Simulation summary

With DFT (PBE), we obtain for NiAs-type MoN [P6<sub>3</sub>/mmc, no. 194] a mean atomic volume of 10.1 Å³ per atom. When MoN (P63mc) is measured, the volume is 10.01 Å³/atom (diffraction).

Calculations on tetragonal AlNbRu<sub>6</sub> [P4/mmm, no. 123] (ε<sub>biax</sub> = +2.4% in the (001) plane) with r2SCAN meta-GGA yield a mean atomic volume of 14.3 Å³ per atom.

Calculations on Ni4AuCuSn2 [Amm2] (+0.5% uniaxial strain along [100]) with SevenNet-l3i5 (machine-learned potential) yield a mean atomic volume of 14.2 Å³ per atom.

With DFT (PBEsol), we obtain for rhombohedral Mg<sub>2</sub>SnGeO<sub>6</sub> [R3, no. 146] a mean atomic volume of 10.5 Å³ per atom.

With MACE-MPA-0 (machine-learned potential), we obtain for hexagonal Ti<sub>5</sub>Ga<sub>4</sub> [P6<sub>3</sub>/mcm, no. 193] (under uniaxial strain of +3% in the [0001] direction) a mean atomic volume of 16.4 Å³ per atom. Experimentally, unstrained Ti5Ga4 (P63/mcm) has a volume of 16.21 Å³/atom (diffraction).

Calculations on MoSeTe [R3m] (+1.2% biaxial strain in the (0001) plane) with optB86b-vdW yield a mean atomic volume of 23.1 Å³ per atom.

Calculations on YAl2Ge2 [P-3m1] with PET-MAD-S 1.6 (machine-learned potential) yield a mean atomic volume of 20.7 Å³ per atom. As measured, it has a volume of 20.52 Å³/atom (diffraction).

With DFT (PBE), we obtain for tetragonal CoAu<sub>3</sub>AgCd<sub>3</sub> [P4mm, no. 99] (under uniaxial strain of -2.4% in the [001] direction) a mean atomic volume of 18.1 Å³ per atom.

Calculations on monoclinic HfNbTi<sub>2</sub>O<sub>8</sub> [Cm, no. 8] with DFT (PBEsol) yield a mean atomic volume of 13.0 Å³ per atom.

Calculations on monoclinic Ta<sub>2</sub>H [C2/m, no. 12] with DFT (PBE) yield a mean atomic volume of 12.9 Å³ per atom.

Calculations on rhombohedral Zn<sub>2</sub>STe [R3m, no. 160] with DFT (PBEsol) yield a mean atomic volume of 23.5 Å³ per atom.

With DFT (PBEsol), we obtain for trigonal InAl<sub>2</sub>As<sub>2</sub>P [P3m1, no. 156] a mean atomic volume of 23.7 Å³ per atom.

Calculations on 2H-SnS<sub>2</sub> [P-3m1, no. 164] with PBEsol+D3 yield a mean atomic volume of 21.8 Å³ per atom.

Calculations on hexagonal SiGe [P-6m2, no. 187] (under uniaxial strain of +1.6% in the [11-20] direction) with PET-OMat-S (machine-learned potential) yield a mean atomic volume of 22.2 Å³ per atom.

With PET-MAD-S 1.6 (machine-learned potential), we obtain for beta-PdZn [P4/mmm, no. 123] a mean atomic volume of 13.9 Å³ per atom. Experiment gives PdZn (P4/mmm) a volume of 14.06 Å³/atom (diffraction).

Calculations on cubic LuCdSn [F-43m, no. 216] with SevenNet-0 (machine-learned potential) yield a mean atomic volume of 26.9 Å³ per atom.